primitive tetragonal YRh4B4: theory against experiment

Superconducting temperature: calculated: r2SCAN, by McMillan's formula 14 K; r²SCAN 13 K; r2SCAN, by Allen and Dynes formula 15 K; anisotropic Eliashberg theory in PBEsol 13 K; isotropic Eliashberg theory in PBEsol 12.3 K | measured: 11.34 K; 10.8 K (CeCo4B4 type); 11.3 K (CeCo4B4 type)
Electron-phonon coupling: calculated: r²SCAN 1.04; linear response in PBEsol 1.02 | measured: 0.69 (by McMillan's formula, from Tc and Debye temperature)
Band gap: calculated: r²SCAN 0.00 eV; GGA-PBE 0.00 eV | measured: 0 eV (CeCo4B4 type, a metal, no gap)
Lattice constant a: calculated: r²SCAN 5.309 Å | measured: 5.308 Å (diffraction); 5.31 Å (single crystal, 293 K, single-crystal X-ray diffraction)
Volume: calculated: r²SCAN 11.61 Å³/atom; the RPA on the volume (on r2SCAN's orbitals) 11.59 Å³/atom; GGA-PBE 11.76 Å³/atom | measured: 11.59 Å³/atom (diffraction)
Lattice constant c: calculated: r²SCAN 7.415 Å | measured: 7.402 Å (single crystal, 293 K, single-crystal X-ray diffraction); 7.403 Å (CeCo4B4 type)
Debye temperature: calculated: r²SCAN 504 K | measured: 505 K (calorimetric, low-temperature specific heat)